Simulation summary

1. CaGdO2 (calcium gadolinium oxide) (R-3m): BEEF-vdW largest site-resolved magnetic moment 6.77 Bohr magnetons, spontaneous magnetization 0.00 T, spin polarization ratio at the Fermi energy (absolute value) 0.00 %, energy advantage of parallel spin alignment over the best alternative arrangement -22 meV per magnetic atom
2. PrOS (Cmce): DFT (r2SCAN) density ρ 5.50 g/cm^3, E_hull (compound itself excluded from the hull) 7 meV atom⁻¹
3. LaRhPdGe2 (lanthanum rhodium palladium germanide) (I-4m2): DFT (r2SCAN) density ρ 8.58 g/cm^3, E_hull (compound itself excluded from the hull) 53 meV atom⁻¹, energy of cohesion 5.11 eV/atom, density of states at the Fermi level 0.84 per eV per atom
4. Th-Mn-Co compound ThMn2Co3 (P6/mmm), (11-22) face: DFT (r2SCAN) E_surf 1.90 J m-2
5. vanadium(III) oxychloride (Pmmn): r2SCAN+U+rVV10 calculated band gap 1.56 eV [lab value: band gap 2.1 eV]
6. SmBi3O6 (samarium bismuth oxide) (Pa-3): DFT (r2SCAN) density ρ 8.26 g/cm^3, E_hull (compound itself excluded from the hull) 59 meV atom⁻¹
7. Sc-Mg-In compound Sc3Mg3In2 (P4/mmm): DFT (r2SCAN) (remark: the magnetic order is undecided) largest site-resolved magnetic moment 0.38 Bohr magnetons, spontaneous magnetization 0.05 T, spin polarization ratio at the Fermi energy (absolute value) 13 %, energy advantage of parallel spin alignment over the best alternative arrangement -3 meV per magnetic atom
8. SmMnSi (samarium manganese silicide) (P4/nmm), (001) face: DFT (r2SCAN) (remark: on (001), N next to Sm, H to Si and Sm) kinetic barrier to dissociation of surface-bound NH3 with the r2SCAN meta-GGA 0.94 eV, energy barrier for dissociating gaseous NH3 on the surface (r²SCAN) 0.12 eV, r2SCAN dissociative adsorption energy of NH3 (adjacent fragments) -1.36 eV, TS energy for NH3 bond scission calculated with the r2SCAN meta-GGA 0.117 eV
9. Nb10Ge7 (niobium germanide) (P-31m), (11-22) face: DFT (r2SCAN) E_surf 1.91 J m-2
10. Li2Pb2S3 (lithium lead sulfide) (R-3m), S vacancy defect: r2SCAN+rVV10, against HSE06's band edges position of the defect's donor level below E_CBM 0.92 eV, depth of the defect's deepest level from the nearer band edge 0.83 eV
11. hafnium oxysulfide (P2_13): hybrid DFT (HSE06) calculated band gap 4.01 eV
12. CdAlSbS (Pca2_1): a fit to the RPA's screening (on r2SCAN's bands) screening wavenumber 1.17 Å⁻¹
13. strontium tungstate (P2_1/c): DFT (r2SCAN) formation energy per atom -2.85 eV/atom [lab value: SrWO4 (I41/a): formation enthalpy -1639 kJ/mol (298 K, Barin's thermochemical tables)]
14. ScAl2CON (R-3m): TASK calculated offset of the lowest direct gap above the band gap from the TASK meta-GGA 0.39 eV
15. AgInSiSe4 (I-4): HSE06 with spin-orbit coupling ΔEg (smallest vertical gap minus band gap, HSE06 with SOC) 0.00 eV, spin–orbit lowering of the HSE06 gap Eg 0.02 eV
16. AgZn2InTe4 (silver zinc indium telluride) (I-4), (100) face, slab: large: the study of adsorption in HSE06 (starting from r2SCAN+rVV10's structures) CO adsorption energy (HSE06) -0.08 eV